First-principles data

Calculations on Ca2GaAl7 [P4mm] with r2SCAN yield a volume per atom of 21 Å³/atom. With r2SCAN, we obtain for CaLaPd<sub>4</sub>Sn<sub>2</sub> [P-6m2] a volume per atom of 21 Å³/atom. Calculations on Nd3MnBi5 [P63/mcm] with r2SCAN+rVV10 yield a volume per atom of 29 Å³/atom. In experiments on it, the volume is 28.09 Å³/atom (193 K, diffraction). Calculations on ordered SrAuSb<sub>0.5</sub>P<sub>0.5</sub> [P-6m2] with r2SCAN+rVV10 yield a volume per atom of 25 Å³/atom. Calculations on Sc<sub>3</sub>Pd<sub>4</sub>In<sub>4</sub> [Immm] with r2SCAN yield a volume per atom of 20 Å³/atom. With r2SCAN, we obtain for Ni<sub>2</sub>GaSi [P4/mmm] a volume per atom of 11 Å³/atom. With r2SCAN, we obtain for PtCuAgAu [P4mm] a volume per atom of 15 Å³/atom. Calculations on SnVCl6 [P-31c] with r2SCAN+U+rVV10 yield a volume per atom of 25 Å³/atom. Calculations on Bi<sub>2</sub>CdF<sub>12</sub> [P-1] with r2SCAN+rVV10 yield a volume per atom of 14 Å³/atom. With r2SCAN, we obtain for Pd<sub>3</sub>AuO<sub>6</sub> [Cmmm] a volume per atom of 12 Å³/atom. Calculations on W<sub>2</sub>MnFe<sub>3</sub> [R-3m] with r2SCAN yield a volume per atom of 13 Å³/atom. With r2SCAN+U, we obtain for PbCo<sub>2</sub>(AsO<sub>4</sub>)<sub>2</sub> [R-3] a volume per atom of 12 Å³/atom. With r2SCAN, we obtain for Y<sub>6</sub>Cu<sub>5</sub> [Immm] a volume per atom of 22 Å³/atom. With r2SCAN, we obtain for Mg<sub>2</sub>Pd<sub>2</sub>In [R-3m] a volume per atom of 17 Å³/atom. With r2SCAN, we obtain for Mg<sub>2</sub>CrRh<sub>5</sub>B<sub>2</sub> [P4/mbm] a volume per atom of 13 Å³/atom. With r2SCAN, we obtain for Sc5Rh2Pt [I4/mcm] a volume per atom of 19 Å³/atom. With r2SCAN+U, we obtain for LaW<sub>4</sub>O<sub>12</sub> [Im-3m] a volume per atom of 14 Å³/atom. With r2SCAN+rVV10, we obtain for Tl<sub>3</sub>RhF<sub>7</sub> [P1] a volume per atom of 17 Å³/atom. With r2SCAN+U, we obtain for cuprous chromite (CuCrO<sub>2</sub>) [C2/m] a volume per atom of 11 Å³/atom. In the lab, CuCrO2 (R-3m) shows a volume of 10.91 Å³/atom (diffraction). With r2SCAN, we obtain for Sr2PbPuO6 [P21/c] a volume per atom of 16 Å³/atom. With r2SCAN+U, we obtain for Ca<sub>2</sub>MnIrO<sub>6</sub> [P2<sub>1</sub>/c] a volume per atom of 11 Å³/atom. With r2SCAN, we obtain for W4Cr3 [P6/mmm] a volume per atom of 14 Å³/atom. With r2SCAN, we obtain for La<sub>6</sub>Ru<sub>2</sub>Sn [C2/m] a volume per atom of 29 Å³/atom. Calculations on Y<sub>2</sub>IrGa [P2<sub>1</sub>/m] with r2SCAN yield a volume per atom of 23 Å³/atom.